Calculated properties

compound & symmetry & system & functional & remark & result & lab value \\
\hline
monoclinic Hf$_2$IrSi$_2$ & No. 12 & at 8 GPa & r2SCAN & - & a 9.906 Å; unit-cell edge length b 3.913 Å; c 9.258 Å; ρ 12.74 g/cc; average distance from each atom to its closest neighbor 2.484 Å; shortest Hf nearest-neighbour distance 2.647 Å & - \\
Si3As4 & P-43m & -3% uniaxial strain along [111] & PET-MAD-S 1.6 (machine-learned potential) & - & lowest q = 0 optical phonon frequency ν$_{opt}$ (minus sign if imaginary) 96.39 cm⁻¹ & - \\
cubic LiLuRhSb & No. 216 & same cell size and shape as LiScRhSb & PBEsol & - & bulk modulus K 146 GPa & - \\
Ca2YRuO6 & C2/m, No. 12 & cell parameters taken from Ca2ScRuO6 & r2SCAN & - & maximum local spin moment 2.079 Bohr magnetons & - \\
monoclinic Zr$_2$NiGeSi & No. 12 & +1.2% (001) biaxial strain & HISS & - & density of states within about 0.2 eV of the Fermi energy 0.390 states/eV per atom & - \\
Zr8W & I4/mmm & -0.5% biaxial strain in the (001) plane & r2SCAN & - & a 10.78 Å; c 3.426 Å; ρ 7.617 g/cc; average distance from each atom to its closest neighbor 2.967 Å; shortest Zr nearest-neighbour distance 2.887 Å; longest Zr–X distance (X = first-shell neighbor) 3.751 Å & - \\
Sc4P3S & Cmmm & +1.6% biaxial strain in the (100) plane, other dimensions held & TM & - & density of states within about 0.2 eV of the Fermi energy 0.227 states/eV per atom & - \\
KPbTa2O6 & Fm-3m & -1% uniaxial strain along [110] & PBEsol & - & computed band-gap energy 0.00 eV & - \\
TlCaSbCl6 & P312 & - & MS2 & - & CBM effective mass 1.22 m_0 & - \\
tetragonal Sc$_5$PSe$_4$ & No. 87 & - & SevenNet-l3i5 (machine-learned potential) & - & c$_{44}$ 29.02 GPa; Poisson's ratio from the Hill-averaged bulk and shear moduli 0.311; longitudinal sound velocity v$_l$ (polycrystalline) 5.505 km/s; v$_t$ (polycrystal) 2.882 km/s; Debye temperature derived from elastic moduli 352.5 K & - \\
Na2LaSbSe4 & P2/m & - & PET-MAD-S 1.6 (machine-learned potential) & - & bulk modulus K 36 GPa & - \\
monoclinic BaPd$_2$S$_4$ & No. 11 & -0.8% (001) biaxial strain & PET-OMat-S (machine-learned potential) & - & strain energy 0.700 meV/atom; mean in-plane stress (negative in compression) -0.611 GPa & - \\
rhombohedral Li$_5$HF$_4$ & No. 166 & (0001) plane strained biaxially by +4.5%, remaining dimensions unchanged & DD-RSH-CAM & doubtful: the k-mesh, or the interpolation on it, may be too coarse & computed band-gap energy 8.93 eV & - \\
tetragonal FePtNi$_2$ & No. 123 & - & PBEsol & - & formation enthalpy -0.15 eV/atom & - \\
HfTi2Cr2N5 & R3m & +0.8% biaxial strain in the (0001) plane & HSE06 & - & volume per atom 9.8 Å3/atom & - \\
orthorhombic CsYHgSe$_3$ & No. 63 & uniaxially strained by -0.75% along [010] & M08-HX & - & computed direct gap E$_g$,dir 4.637 eV & unstrained CsYHgSe3 (Cmcm): band gap = 2.54 eV (single crystal, (001) face, single-crystal optical absorption) \\
orthorhombic BaSi$_2$ & No. 62 & (100) plane strained biaxially by +3.6%, remaining dimensions unchanged & GW (G0W0 from r²SCAN) & - & computed direct gap E$_g$,dir 1.649 eV & BaSi2 (Pnma): smallest direct gap = 1.39 eV (film, 500 nm, 295 K, direct absorption edge from photocurrent spectrum) \\
orthorhombic Ti$_3$VMo$_4$Pd$_4$ & No. 25 & - & r2SCAN & - & density of states within about 0.4 eV of the Fermi energy 0.641 states/eV per atom; configurational energy (I4mm ordering taken as zero) -0.238 meV/atom & - \\
orthorhombic Ti$_3$NbO$_8$ & No. 65 & - & LDA & - & formation enthalpy -3.10 eV/atom & - \\
tetragonal HfFe$_6$Ir & No. 123 & - & OFR2 & - & net magnetization 1.75 Bohr magnetons per atom & - \\
monoclinic Fe$_7$Ni$_3$ & No. 12 & uniaxially strained by +1% along [001] & r2SCAN & - & density of states within about 0.2 eV of the Fermi energy 0.739 states/eV per atom; spin polarization ratio near the Fermi energy -66.47 %; maximum local spin moment 2.802 Bohr magnetons & - \\
C6Cl4BrNO & P21 & - & r²SCAN+D3(BJ) & - & formation enthalpy 0.01 eV/atom & - \\
rhombohedral SbAuF$_6$ & No. 148 & - & MACE-MPA-0 (machine-learned potential) & - & lowest q = 0 optical phonon frequency ν$_{opt}$ (minus sign if imaginary) 28.20 cm⁻¹ & - \\
orthorhombic Li$_7$Cu & No. 65 & same cell size and shape as Ag$_7$Cu & r²SCAN-L & - & density of states within about 0.2 eV of the Fermi energy 0.411 states/eV per atom & - \\